First-principles data

crystal & symmetry & system & method & remark & result & experimental value \\
\hline
Mg2Al2Se3Te2 & P-3m1 & - & rev-vdW-DF2 & - & lowest optical phonon at the zone centre (negative if imaginary) 30.07 cm⁻¹ & - \\
La4Pd5In & P4/mmm & - & r2SCAN-L & - & density of states within about 0.2 eV of the Fermi level 0.751 states/eV per atom & - \\
silicon disulfide & P6$_3$/mmc & - & r2SCAN+D3(BJ) & - & onset of strong absorption (10 per μm) 2.141 eV; reflectance at 589 nm 27.89 %; refractive index at 589 nm 3.172; extinction coefficient at 589 nm 0.434; refractive index at 193 nm 3.304; extinction coefficient at 193 nm 2.478 & - \\
Ga$_2$AlB$_2$N$_5$ & Imm2 & - & TM & doubtful & electron effective mass 0.44 m_e & - \\
KInCl$_3$ & R3 & - & DFT (PBEsol) & - & volume 30.6 Å³/atom & - \\
C$_3$H$_5$NTe$_2$ & P$\bar{1}$ & external pressure of 1 GPa & HSE06+D3 & - & lattice constant a 5.638 Å; lattice constant b 7.028 Å; lattice constant c 8.263 Å; density 3.335 g/cm³; mean distance to the nearest neighbour 1.276 Å; shortest distance from C to its first shell of neighbours 1.087 Å & - \\
Ga$_5$P$_2$AsSb$_2$ & I$\bar{4}$m2 & - & r2SCAN meta-GGA & - & volume 24.0 Å³/atom & - \\
AuAlTi$_2$O$_6$ & P4/mmm & external pressure of 12 GPa & DFT (PBEsol) & - & volume 10.3 Å³/atom & - \\
CaPt$_2$AlGa & P4/nmm & in the unit cell of CaPt$_2$AlSi & DFT (PBEsol) & - & bulk modulus 137 GPa & - \\
SrCaPd$_2$Al$_4$Si$_2$ & C2 & - & r2SCAN meta-GGA & - & shortest distance from Ca to its first shell of neighbours 3.169 Å; longest distance from Ca to its first shell of neighbours 3.583 Å & - \\
IrSn4 & P3121 & - & HSE06 hybrid DFT & - & volume 23.1 Å³/atom & IrSn4 (I41/acd): volume = 22.66 Å³/atom (diffraction) \\
W2MoPt & R-3m & - & MACE-MPA-0 (machine-learned potential) & - & elastic constant C11 215.5 GPa; elastic constant C12 239.1 GPa; elastic constant C13 167.4 GPa; elastic constant C33 356.7 GPa; elastic constant C44 -184.7 GPa & - \\